Calculated properties

| compound | symmetry | case | theory | volume per atom [Å^3/atom] | experiment |
|---|---|---|---|---|---|
| RhO2F6 | P-1 | at 4 GPa | rVV10 | 12 | RhO2F6 (P-1) at ambient pressure: volume = 12.90 Å³/atom (diffraction) |